Calculated properties

r2SCAN predicts that Na2PbGeTe4 in I-42m has a ΔH_f of -0.58 eV/atom.

PET-OMat-S (machine-learned potential) gives YAgSe2 in P2/m a ΔH_f of -1.23 eV/atom.

PBEsol predicts that LaRh2Si2P in I4/mmm has a bulk elastic modulus of 121 GPa.

In experiments on YZn (Pm-3m) at ambient pressure, the volume is 22.56 Å³/atom (diffraction). r2SCAN predicts that CsCl-type YZn (at 0.5 GPa) has an atomic volume of 22.4 Å³ per atom.

As measured, unstrained MgSiP2 (I-42d) has a volume of 20.65 Å³/atom (diffraction). AM05 gives chalcopyrite magnesium silicon phosphide (+1% uniaxial strain along [110]) an atomic volume of 21.1 Å³ per atom.

GLLB-SC predicts that SrPbF6 (strontium hexafluoroplumbate) in R-3 has a calculated direct gap E_g,dir of 7.357 eV.

TM gives LaRuGeN in P4/nmm an atomic volume of 17.2 Å³ per atom.

PET-OMAD-S (machine-learned potential) gives Cd4SnS5 in I4/mmm an atomic volume of 20.4 Å³ per atom.

r2SCAN predicts that Sc4S3O3 in C2 (remark: without LO-TO splitting) has a highest Γ-point phonon frequency of 594 cm⁻¹.

PBEsol+D3(BJ) gives In3P2Sb in I-4m2 (at 2 GPa) a calculated band gap of 0.00 eV.

HSE06 gives CoP2O6 (cobalt metaphosphate) in P-31m (remark: not the ground state) a calculated band gap of 4.82 eV.

PBEsol predicts that EuMg6In2 in P4/mmm has a ΔH_f of -0.16 eV/atom.

SCAN+rVV10 gives BaCo2Sb2 in Fmmm a magnetic moment per atom of 0.38 μB per atom.

HSE06 gives Sn5Si2C in P3m1 a lowest q = 0 optical phonon frequency ν_opt (minus sign if imaginary) of 35.01 cm⁻¹.

Experiment gives Ba2Bi3 (Immm) a = 4.819, b = 7.989, c = 9.982 Å (293 K, diffraction, on the paper's own axes). PBEsol gives Ba2Bi3 in Immm a lattice constant a of 4.767 Å, a b lattice parameter of 7.815 Å, a lattice constant c of 10.08 Å, a density of 7.975 g/cm3 and a nearest-neighbor distance averaged over all atoms of 3.396 Å.

r2SCAN gives ScY2AlN4 in R-3m a ΔH_f of -1.77 eV/atom.